Calculated properties

HSE06 run on LaIr2O6 (P-31m, #162) finished: theoretical least direct gap = 0.81 eV
r2SCAN run on wurtzite-stannite Cu2CdSiS4 finished: theoretical least direct gap = 1.44 eV; vs observed: optical gap 2.52 eV (at an unstated temperature, by diffuse reflectance spectroscopy)
HSE06 run on kesterite Ag2ZnSiSe4 finished: theoretical least direct gap = 1.98 eV, theoretical band gap with spin-orbit coupling = 1.92 eV
HSE06 run on Sr6CaHf(BO3)6 (R-3) finished: theoretical least direct gap = 6.50 eV, theoretical band gap with spin-orbit coupling = 6.45 eV
r2SCAN run on Zn2Ge2As3P (C2, #5) finished: theoretical least direct gap = 0.91 eV
HSE06 run on LaY3S6 (P21/m, #11) finished: theoretical least direct gap = 1.88 eV
HSE06 run on cadmium dolomite (MgCd(CO3)2) finished: theoretical least direct gap = 6.60 eV
HSE06 run on Bi3InS6 (P21/m) finished: theoretical least direct gap = 1.78 eV, theoretical band gap with spin-orbit coupling = 1.37 eV